First-principles data

IrRbKCsH6 (space group F-43m, no. 216) was studied in HSE, where its computed E_gap equals 4.40 eV.
Experimentally, N2 (Pa-3) has an optical gap of 8.5 eV (film, 6 K, VUV absorption). N (space group C2/c, no. 15) (uniaxial strain ∥ [001]: -2%) was studied in revPBE0, where its computed E_gap equals 10.40 eV.
Within HSE06+D3(BJ), BiSbSeTe2 (space group P2/m, no. 10) (uniaxial strain ∥ [010]: +0.75%) is found to have a computed E_gap of 0.18 eV.
Within r²SCAN, BiInSe2 (space group R3m, no. 160) is found to have a computed E_gap of 0.73 eV.
Mn3PtP (space group P-4m2) was studied in GGA-PBEsol, where its computed E_gap equals 0.00 eV.
TiSrF6 (space group R-3m, no. 166) ((0001) in-plane biaxial strain of -0.75%) was studied in HISS, where its computed E_gap equals 7.56 eV.
Within HSE12, L12 ScIr3 (space group Pm-3m) is found to have a computed E_gap of 0.00 eV.
In5P4Sb (space group I-4m2) (-3% biaxial strain in the (001) plane) was studied in GGA-PBEsol, where its computed E_gap equals 0.00 eV.
Within HSE06+D3(BJ), PtTi2S4Se2 (space group P3m1, no. 156) (same cell size and shape as Hf2PtS4Se2) is found to have a computed E_gap of 0.43 eV.
ordered MgSe0.5Te0.5 (space group P3m1, no. 156) was studied in r²SCAN0, where its computed E_gap equals 3.62 eV.
Within GGA-PBEsol, Cu2AuBa2 (space group R-3m, no. 166) is found to have a computed E_gap of 0.00 eV.
Within HISS, As3AlN4 (space group R3m, no. 160) (remark: doubtful: it relaxed to a cell whose proportions differ from the given one's by over 8%) is found to have a computed E_gap of 1.34 eV.
Within HSE, Pt3Ti3Ge2Si (space group I-4m2, no. 119) is found to have a computed E_gap of 1.65 eV.
AlAuSe2 (space group I-42d, no. 122) was studied in DD-r²SCANH, where its computed E_gap equals 1.27 eV.
Ca2CdI2Br4 (space group C2/m) was studied in HSE06+D3(BJ), where its computed E_gap equals 3.66 eV.
LaAu2Zn3 (space group P6/mmm) was studied in r²SCAN+SOC, where its computed E_gap equals 0.00 eV.